Calculated properties

Within r2SCAN, Ga2GeS [I-42d] is found to have a density ρ of 4.59 g/cm3, an energy above the lowest-energy combination of other phases of 11 meV per atom and a crystal binding energy relative to isolated atoms of 3.51 eV atom⁻¹.
rhombohedral NaLaMgWO6 [No. 146] was studied in r2SCAN, where its density ρ equals 6.47 g/cm3, its energy above the lowest-energy combination of other phases equals 33 meV per atom and its crystal binding energy relative to isolated atoms equals 6.05 eV atom⁻¹.
tetragonal TiNbRhH2 [No. 129] was studied in r2SCAN, where its density ρ equals 7.75 g/cm3, its energy above the lowest-energy combination of other phases equals 40 meV per atom, its crystal binding energy relative to isolated atoms equals 4.73 eV atom⁻¹ and its density of states at the Fermi level equals 0.45 per eV per atom.
rhombohedral LiCa3AsO6 [No. 167] was studied in r2SCAN, where its density ρ equals 3.95 g/cm3, its energy above the lowest-energy combination of other phases equals 12 meV per atom and its crystal binding energy relative to isolated atoms equals 5.16 eV atom⁻¹.
trigonal TiNiP8 [No. 163] was studied in PBEsol, where its density ρ equals 4.02 g/cm3 and its density of states at the Fermi level equals 0.31 per eV per atom.
In experiments on V2O5 (Pmmn), the cohesive energy is 5.6292 eV per atom (0 K). In experiments on V2O5 (orthorhombic, Pmmn), the density is 3.35 g/cm³ (theoretical density). Within r²SCAN+rVV10, tetragonal V2O5 [No. 129] is found to have a density ρ of 3.44 g/cm3 and a crystal binding energy relative to isolated atoms of 5.95 eV atom⁻¹.
Within r²SCAN+rVV10, cubic TlLaSe2 [No. 227] is found to have a density ρ of 6.60 g/cm3, an energy above the lowest-energy combination of other phases of 10 meV per atom and a crystal binding energy relative to isolated atoms of 4.63 eV atom⁻¹.
orthorhombic Rb2Te3 [No. 36] was studied in r2SCAN, where its density ρ equals 4.36 g/cm3, its energy above the lowest-energy combination of other phases equals -26 meV per atom and its crystal binding energy relative to isolated atoms equals 2.54 eV atom⁻¹.
Within r²SCAN+rVV10, LiAlTe2 [I-42d] is found to have a density ρ of 4.03 g/cm3, an energy above the lowest-energy combination of other phases of -56 meV per atom and a crystal binding energy relative to isolated atoms of 3.41 eV atom⁻¹.
Within r2SCAN, orthorhombic K2PtH2 [No. 70] is found to have a density ρ of 4.54 g/cm3, an energy above the lowest-energy combination of other phases of 55 meV per atom and a crystal binding energy relative to isolated atoms of 2.75 eV atom⁻¹.
Experimentally, TeO2 (Pbca) has a density of 5.9 g/cm³ (tellurite, specific gravity of mineral). Experimentally, TeO2 (P41212) has a cohesive energy of 3.57 eV per atom (heats of formation). beta-TeO2 [No. 61] was studied in r²SCAN+rVV10, where its density ρ equals 5.80 g/cm3, its energy above the lowest-energy combination of other phases equals 7 meV per atom and its crystal binding energy relative to isolated atoms equals 3.85 eV atom⁻¹.
Within r2SCAN, BaAlSn [P-6m2] is found to have a density ρ of 4.80 g/cm3, an energy above the lowest-energy combination of other phases of 10 meV per atom, a crystal binding energy relative to isolated atoms of 3.53 eV atom⁻¹ and a density of states at the Fermi level of 0.51 per eV per atom.
Within r2SCAN, hexagonal Li3TiB4H [No. 187] is found to have a density ρ of 2.01 g/cm3, an energy above the lowest-energy combination of other phases of 45 meV per atom, a crystal binding energy relative to isolated atoms of 4.59 eV atom⁻¹ and a density of states at the Fermi level of 0.09 per eV per atom.
Experiment gives MgS (Fm-3m) a density of 2.66 g/cm³ (calculated from X-ray cell) and a cohesive energy of 4.04 eV per atom (with the zero-point energy taken out). B3 MgS was studied in r2SCAN, where its density ρ equals 2.06 g/cm3 and its crystal binding energy relative to isolated atoms equals 3.98 eV atom⁻¹.
Within r2SCAN, monoclinic Ba2BiTaO6 is found to have a density ρ of 8.01 g/cm3, an energy above the lowest-energy combination of other phases of 10 meV per atom and a crystal binding energy relative to isolated atoms of 5.91 eV atom⁻¹.
rhombohedral Li5HgBi [No. 160] was studied in r2SCAN, where its density ρ equals 5.73 g/cm3, its energy above the lowest-energy combination of other phases equals 43 meV per atom, its crystal binding energy relative to isolated atoms equals 1.98 eV atom⁻¹ and its density of states at the Fermi level equals 0.15 per eV per atom.
tetragonal LiTi2Al5 [No. 123] was studied in PBE, where its density ρ equals 3.15 g/cm3, its energy above the lowest-energy combination of other phases equals 21 meV per atom, its crystal binding energy relative to isolated atoms equals 4.02 eV atom⁻¹ and its density of states at the Fermi level equals 0.34 per eV per atom.
Within r2SCAN, rhombohedral LiSn(CN2)N [No. 160] is found to have a density ρ of 4.29 g/cm3, an energy above the lowest-energy combination of other phases of 137 meV per atom and a crystal binding energy relative to isolated atoms of 4.66 eV atom⁻¹.
rhombohedral LaBiMgO3(TeO3) [No. 146] was studied in r2SCAN, where its density ρ equals 6.36 g/cm3 and its crystal binding energy relative to isolated atoms equals 4.84 eV atom⁻¹.
Within r2SCAN, CaSnSiS4 [Pnma] is found to have a density ρ of 2.91 g/cm3, an energy above the lowest-energy combination of other phases of 3 meV per atom and a crystal binding energy relative to isolated atoms of 4.31 eV atom⁻¹.
Within r²SCAN+rVV10, orthorhombic Na2InPb [No. 47] is found to have a density ρ of 5.78 g/cm3, an energy above the lowest-energy combination of other phases of 66 meV per atom, a crystal binding energy relative to isolated atoms of 2.18 eV atom⁻¹ and a density of states at the Fermi level of 0.40 per eV per atom.
Within r2SCAN, monoclinic Cd(SCN)2 [No. 14] is found to have a density ρ of 2.72 g/cm3, an energy above the lowest-energy combination of other phases of 307 meV per atom and a crystal binding energy relative to isolated atoms of 4.47 eV atom⁻¹.
Within r2SCAN, rhombohedral Li3BaZn [No. 166] is found to have a density ρ of 2.74 g/cm3 and a crystal binding energy relative to isolated atoms of 1.68 eV atom⁻¹.
TiBeB4 [P6/mmm] was studied in r2SCAN, where its density ρ equals 3.48 g/cm3, its energy above the lowest-energy combination of other phases equals 223 meV per atom and its density of states at the Fermi level equals 0.14 per eV per atom.